Simulation summary

HSE06 hybrid DFT gives LiTcO4 in Cmcm a D_calc of 3.419 g/cm^3, a nearest-neighbor distance averaged over all atoms of 1.749 Å, a lattice parameter a of 5.755 Å, a cell length b of 8.589 Å, a unit-cell parameter c of 6.635 Å and a ⟨dNN⟩ (Tc site, 4-fold coordination) of 1.693 Å.
DFT (PBEsol) gives MnF2 in I4/mmm a D_calc of 4.540 g/cm^3, a nearest-neighbor distance averaged over all atoms of 2.227 Å, a lattice parameter a of 3.629 Å, a unit-cell parameter c of 5.161 Å and a ⟨dNN⟩ (Mn site, 8-fold coordination) of 2.227 Å. Measurements on MnF2 (P42/mnm) find a density of 3.98 g/cm³ (given as specific gravity).
r2SCAN meta-GGA predicts that Hf2Ti2IrCu in P4/mmm has a D_calc of 11.60 g/cm^3, a nearest-neighbor distance averaged over all atoms of 2.757 Å, a lattice parameter a of 3.092 Å, a unit-cell parameter c of 10.61 Å and a ⟨dNN⟩ (Hf site, 12-fold coordination) of 2.946 Å.
r2SCAN meta-GGA predicts that Ga7As6Sb in R3m has a D_calc of 5.317 g/cm^3, a nearest-neighbor distance averaged over all atoms of 2.464 Å, a lattice parameter a of 4.058 Å, a unit-cell parameter c of 69.61 Å and a ⟨dNN⟩ (As site, 4-fold coordination) of 2.471 Å.
r2SCAN meta-GGA predicts that ZnCu4In in F-43m has a D_calc of 8.765 g/cm^3, a nearest-neighbor distance averaged over all atoms of 2.577 Å, a lattice parameter a of 6.905 Å and a ⟨dNN⟩ (Zn site, 16-fold coordination) of 2.894 Å.
r2SCAN meta-GGA gives Cu2GaAlO2Se2 in C2 a D_calc of 5.349 g/cm^3, a nearest-neighbor distance averaged over all atoms of 2.068 Å, a lattice parameter a of 7.385 Å, a cell length b of 9.402 Å, a unit-cell parameter c of 4.940 Å and an interaxial angle β in the conventional cell of 131.5 °.
DFT (PBEsol) gives Y2Co4Si3P in P4mm (AFM, alternating (100) planes) a D_calc of 6.299 g/cm^3 and a nearest-neighbor distance averaged over all atoms of 2.379 Å.
r²SCAN+D3(BJ) predicts that AgNbS3 in P21/m has a D_calc of 5.024 g/cm^3, a nearest-neighbor distance averaged over all atoms of 2.455 Å, a lattice parameter a of 7.610 Å, a cell length b of 3.296 Å, a unit-cell parameter c of 8.030 Å and an interaxial angle β in the conventional cell of 102.9 °.
DFT (PBEsol) gives Al2Te5 in C2/m a D_calc of 5.468 g/cm^3, a nearest-neighbor distance averaged over all atoms of 2.766 Å, a lattice parameter a of 10.82 Å, a cell length b of 7.854 Å, an interaxial angle β in the conventional cell of 107.7 ° and a ⟨dNN⟩ (Al site, 9-fold coordination) of 3.359 Å. Experiment gives Al2Te5 (C2/m) a = 13.593, b = 4.153, c = 9.839 Å (cell quoted from ICSD 78941, on the paper's own axes).
r²SCAN+D3(BJ) gives TeS2 in P63/mmc a D_calc of 4.326 g/cm^3, a nearest-neighbor distance averaged over all atoms of 2.715 Å, a lattice parameter a of 3.674 Å, a unit-cell parameter c of 12.59 Å and a closest interatomic contact involving tellurium of 2.715 Å.
DFT (PBEsol) gives W4NiGaS8 in F-43m a D_calc of 7.855 g/cm^3, a nearest-neighbor distance averaged over all atoms of 2.225 Å, a lattice parameter a of 9.821 Å and a ⟨dNN⟩ (W site, 6-fold coordination) of 2.455 Å.
r2SCAN meta-GGA predicts that Nb2Cr3 in I4/mmm has a D_calc of 8.115 g/cm^3, a nearest-neighbor distance averaged over all atoms of 2.581 Å, a lattice parameter a of 3.022 Å, a unit-cell parameter c of 15.32 Å and a ⟨dNN⟩ (Nb site, 14-fold coordination) of 2.816 Å.
HSE06 hybrid DFT predicts that KRuAlH6 in P312 has a D_calc of 2.812 g/cm^3, a nearest-neighbor distance averaged over all atoms of 1.802 Å, a lattice parameter a of 4.436 Å, a unit-cell parameter c of 6.002 Å and a ⟨dNN⟩ (Ru site, 6-fold coordination) of 1.693 Å.
r²SCAN+rVV10 gives Ta4SiC5 in R3m a D_calc of 10.58 g/cm^3, a nearest-neighbor distance averaged over all atoms of 1.986 Å, a lattice parameter a of 3.133 Å, a unit-cell parameter c of 44.98 Å and a Ta-site bond distance averaged over the first neighbor shell of 2.134 Å.
DFT (PBEsol) predicts that AgInAl2Te4 in I-4 has a D_calc of 5.557 g/cm^3, a nearest-neighbor distance averaged over all atoms of 2.721 Å, a lattice parameter a of 7.334 Å, a unit-cell parameter c of 8.745 Å and a ⟨dNN⟩ (In site, 4-fold coordination) of 3.239 Å.
r2SCAN meta-GGA gives Y4BSeS2 in P2/m a D_calc of 4.872 g/cm^3 and a nearest-neighbor distance averaged over all atoms of 2.703 Å.
HSE06 hybrid DFT gives FrCrTe2 in R-3m a D_calc of 6.552 g/cm^3, a nearest-neighbor distance averaged over all atoms of 3.066 Å, a lattice parameter a of 4.225 Å, a unit-cell parameter c of 26.08 Å and a ⟨dNN⟩ (Te site, 3-fold coordination) of 2.814 Å.
r2SCAN meta-GGA gives PtAu5 in C2/m a D_calc of 19.04 g/cm^3, a nearest-neighbor distance averaged over all atoms of 2.854 Å, a lattice parameter a of 9.562 Å, a cell length b of 2.966 Å, a unit-cell parameter c of 7.999 Å and an interaxial angle β in the conventional cell of 114.9 °.
HSE06 hybrid DFT gives Pb4ZnS5 in I4 a D_calc of 7.007 g/cm^3, a nearest-neighbor distance averaged over all atoms of 2.624 Å, a lattice parameter a of 9.143 Å, a unit-cell parameter c of 5.978 Å and a ⟨dNN⟩ (Zn site, 5-fold coordination) of 2.544 Å.
DFT (PBEsol) gives Ag2CuAl9 in C2/m a D_calc of 4.543 g/cm^3, a nearest-neighbor distance averaged over all atoms of 2.753 Å, a lattice parameter a of 13.57 Å, a cell length b of 5.758 Å, a unit-cell parameter c of 4.884 Å and an interaxial angle β in the conventional cell of 90.77 °.
DFT (PBEsol) gives Ti3MoCo2 in P-3m1 a D_calc of 7.359 g/cm^3, a nearest-neighbor distance averaged over all atoms of 2.537 Å, a lattice parameter a of 4.240 Å, a unit-cell parameter c of 10.36 Å and a Co-site bond distance averaged over the first neighbor shell of 2.726 Å.
DFT (PBEsol) gives GdNb2Al4 in I4/mmm a D_calc of 5.860 g/cm^3, a nearest-neighbor distance averaged over all atoms of 2.723 Å, a lattice parameter a of 6.890 Å, a unit-cell parameter c of 5.384 Å and a ⟨dNN⟩ (Gd site, 20-fold coordination) of 3.391 Å.
DFT (PBEsol) predicts that HfPt3Zn2 in P4/mmm has a D_calc of 16.47 g/cm^3, a nearest-neighbor distance averaged over all atoms of 2.680 Å, a lattice parameter a of 2.934 Å, a unit-cell parameter c of 10.47 Å and a ⟨dNN⟩ (Hf site, 12-fold coordination) of 2.868 Å.
r2SCAN meta-GGA gives PdLi6 in R-3m a D_calc of 2.139 g/cm^3, a nearest-neighbor distance averaged over all atoms of 2.565 Å, a lattice parameter a of 4.492 Å, a unit-cell parameter c of 19.73 Å and a Li-site bond distance averaged over the first neighbor shell of 2.886 Å.